* Ca2NBr (space group R-3m): r2SCAN+rVV10 volume per atom 20.1 A^3/atom
* BeLi2O2 (space group No. 164), gap: HSE06, wavelength: 589, thickness: 500: r2SCAN+rVV10 with independent particles and HSE06's gap, where absorption reaches 1 per μm E(α = 1 μm⁻¹) 7.18 eV
* strontium thiocyanate (space group No. 12): HSE06 calculated minimum direct energy gap 4.55 eV
* HgV2O6 (space group C2/m): r2SCAN+D4 volume per atom 12.2 A^3/atom; vs expt.: HgV2O6 (Pbca): volume 11.69 Å³/atom (293 K, diffraction)
* KSr3BiO6 (space group C2): r²SCAN formation enthalpy -2.19 eV atom⁻¹
* Pd4MgLu3 (space group No. 229): r2SCAN, for the best-conducting or the mean polarisation lowest plasmon energy ħω_p (highest-conductivity or averaged polarization) 12.33 eV
* Re2Nb3 (space group No. 123): r²SCAN width of the transparency window above the lowest plasmon 0.00 eV, width of the hyperbolic energy window 0.00 eV, L* 80, smallest principal plasma frequency ħω_p 4.34 eV, −ε1/ε2 at 633 nm 0.00
* AlReSi (space group No. 129), gap: HSE06, wavelength: 589, thickness: 500: r2SCAN with independent particles and HSE06's gap, at long wavelengths static refractive index in the independent-particle approximation 3.95, long-wavelength birefringence in the independent-particle approximation 0.237